First-principles data

[rSCAN] In [P6_3/mmc], (0001) surface plane, 19.0-Å-thick slab: DOS near EF (about ±0.2 eV) = 0.461 states/eV per atom
[DFT (PBE)] Cs2 La1 Te6 Y1 Zn2 [C2/m]: longitudinal wave velocity of the polycrystalline aggregate = 2.325 km/s, transverse acoustic velocity vT in polycrystalline form = 1.241 km/s, Debye temperature from elastic constants = 121.7 K
[MACE-MPA-0 (machine-learned potential)] Ni1 Ru1 Si2 [Pmn2_1]: volume = 13 Å³ per atom
[HSE06@PBE] wurtzite AlSb [P6_3mc], (11-20) surface plane, 8.7-Å-thick slab: calculated energy band gap = 1.9 eV [experiment: bulk AlSb (F-43m): band gap 1.65 eV (300 K)]
[DFT-LDA] CsCl-type VMn: a-axis lattice constant = 2.810 Å, ρ_calc = 7.920 g/cc, average nearest-neighbor distance = 2.434 Å, minimum interatomic distance = 2.434 Å [experiment: a = 2.9 Å (diffraction)]
[optB88-vdW] Ge2 Hf1 Te8 Ti1 [Cm], 2D form, thickness 1 layer: valence band maximum below the vacuum level = 4.9 eV
[DFT (PBEsol)] moganite (SiO2), (001) surface plane, 13.7-Å-thick slab: electron affinity χ = 4.8 eV [experiment: SiO2 (phase not stated): electron affinity 0.9 eV]
[DFT (PBEsol)] Mo1 P1 [P3m1], with +1.2% equibiaxial strain applied parallel to (0001): DOS near EF (about ±0.4 eV) = 0.406 states/eV per atom
[DFT (PBEsol)] Al1 In1 [P4/mmm]: DOS near EF (about ±0.4 eV) = 0.409 states/eV per atom, enthalpy of mixing ΔH_mix with respect to pure I4/mmm indium and I4/mmm aluminum = 160.8 meV atom⁻¹
[HSE06 hybrid DFT] Ga1 In3 S4, 2D form: calculated energy band gap = 2.9 eV
[DFT (PBEsol)] Al1 As1 Fe6 N2 [I-42m] (remark: doubtful: it includes the strain energy of another functional's geometry): E_form = -0.3 eV/atom
[DFT (PBEsol)] C1 Hf2 N2 Ti1 [Imm2], neutral interstitial boron, simulation box of 30 atoms: DOS near EF (about ±0.4 eV) = 0.311 states/eV per atom